DFT results

## O2SnTeTi (Pmm2), at 5 GPa
DFT (PBEsol) results
volume: 17.5 Å^3/atom

## Ag2GaInS4 (I-4), -1.6% uniaxial strain along [001]
PET-OMat-S (machine-learned potential) results
volume: 23.6 Å^3/atom

## BiSbSe3 (Immm)
DFT (PBEsol) results
volume: 26.4 Å^3/atom

## Mo3Se2Te6W (Imm2)
rVV10 results
volume: 25.4 Å^3/atom

## N2TaW (P-6m2)
PET-OMat-S (machine-learned potential) results
volume: 10.7 Å^3/atom

## Ge4SiSn (Imm2)
SevenNet-l3i5 (machine-learned potential) results
volume: 24.8 Å^3/atom

## wurtzite AlAs
DFT-LDA results
volume: 22.5 Å^3/atom
measured: AlAs (F-43m): volume 22.67 Å³/atom (diffraction)

## F3KMn (P4/mmm)
MACE-MPA-0 (machine-learned potential) results
volume: 15.6 Å^3/atom
measured: F3KMn (Pm-3m): volume 14.65 Å³/atom (293 K, diffraction)

## potarite (HgPd) (P4/mmm), +4.5% biaxial strain in the (001) plane
WC results
volume: 17.3 Å^3/atom
measured: unstrained HgPd (P4/mmm): volume 16.91 Å³/atom (diffraction)

## Cu2BrI (R3m)
DFT (PBE) results
volume: 25.7 Å^3/atom

## O4Sc2Zn spinel, +2% biaxial strain in the (001) plane
PET-OMAD-S (machine-learned potential) results
volume: 12.0 Å^3/atom

## CuTaTe3 (Amm2)
PET-OMAD-S (machine-learned potential) results
volume: 24.0 Å^3/atom

## Ag3Sb (Pm-3m)
SevenNet-l3i5 (machine-learned potential) results
volume: 20.0 Å^3/atom
measured: Ag3Sb (Pmm2): volume 18.69 Å³/atom (diffraction)

## MnP-type NiSi, -1% biaxial strain in the (001) plane
DFT (PBE) results
volume: 12.1 Å^3/atom
measured: unstrained NiSi (Pnma): volume 12.09 Å³/atom (diffraction)

## ordered WSe1.25Te0.75 (Cm)
PBE+D3(BJ) results
volume: 21.6 Å^3/atom

## MgZnTe2 (R3m), at 1.5 GPa
PET-MAD-S 1.6 (machine-learned potential) results
volume: 30.0 Å^3/atom

## ordered Ga0.75Al0.25N (P-43m), +1% biaxial strain in the (110) plane
DFT-LDA results
volume: 11.0 Å^3/atom

## PbSeSnTe (P4/mmm)
DFT-LDA results
volume: 29.0 Å^3/atom

## Cr2O9Sr3V (P6_3/mmc)
PBE+U results
volume: 12.1 Å^3/atom

## Al2LuO6Y (P-3m1), +1.6% biaxial strain in the (0001) plane
MACE-MPA-0+D3(BJ) (machine-learned potential) results
volume: 11.7 Å^3/atom

## BaCaNb2O6 (P4/mmm), -1.5% biaxial strain in the (001) plane
revPBE results
volume: 13.5 Å^3/atom

## Ag3KSe2 (C2/m), -1.5% biaxial strain in the (010) plane
PET-OMAD-S (machine-learned potential) results
volume: 22.6 Å^3/atom
measured: unstrained Ag3KSe2 (C2/m): volume 23.98 Å³/atom (diffraction)

## In3GaAs4 (Amm2)
DFT (PBE) results
volume: 28.4 Å^3/atom

## wurtzite SiGe (P63mc), -0.75% uniaxial strain along [1-100]
DFT-LDA results
volume: 20.5 Å^3/atom